| formula | symmetry | method | result | measured |
|---|---|---|---|---|
| Gd211 | Pnma | HSE06+D3 | Gd spin moment 6.88 Bohr magnetons; Cu spin moment 0.71 Bohr magnetons | - |
| gadolinium monosilicide | Pnma | r2SCAN0 | Gd spin moment 7.30 Bohr magnetons | - |
| Gd₄GaSbS₉ | Aea2 | HSE06+D3 | Gd spin moment 6.98 Bohr magnetons | - |
| gadolinium cuprate | I4/mmm | DFT (PBE) | Gd spin moment 6.78 Bohr magnetons; Cu spin moment 0.00 Bohr magnetons | - |
| GdB6 | Pm-3m | HSE06 hybrid DFT | Gd spin moment 7.06 Bohr magnetons | ordered moment = 6.9 μB (for Gd, neutron diffraction) |
| GdCOB | Cm | vdW-DF2 | Gd spin moment 6.79 Bohr magnetons | - |
| GdIn₃ | Pm3̄m | BLYP | Gd spin moment 6.98 Bohr magnetons | - |
| Ba2GdInSe5 | Cmc21 | optB88-vdW | Gd spin moment 6.88 Bohr magnetons | - |
| K₃GdF₆ | P2₁/c | revPBE+D3 | Gd spin moment 6.79 Bohr magnetons | - |
| GdRh | Pm-3m | HSE06 hybrid DFT | Gd spin moment 7.12 Bohr magnetons; Rh spin moment 0.50 Bohr magnetons | - |
| gadolinium aluminate perovskite | Pnma | r2SCAN meta-GGA | Gd spin moment 6.86 Bohr magnetons | ordered moment = 6.1 μB (for Gd, below 0.83 of the Néel temperature, neutron diffraction) |
| half-Heusler GdPdBi | - | r2SCANh | Gd spin moment 7.09 Bohr magnetons | - |
| CsGdZnTe3 | Cmcm | DFT-LDA | Gd spin moment 6.87 Bohr magnetons | - |
| Ba2GdInTe5 | Cmc21 | DFT (PBE) | Gd spin moment 6.91 Bohr magnetons | - |
| GdFeO3 | Pnma | r2SCAN+D3 | Gd spin moment 6.85 Bohr magnetons; Fe spin moment 3.79 Bohr magnetons | - |
| gadolinium vanadate | I4₁/amd | DFT-LDA | Gd spin moment 6.79 Bohr magnetons | - |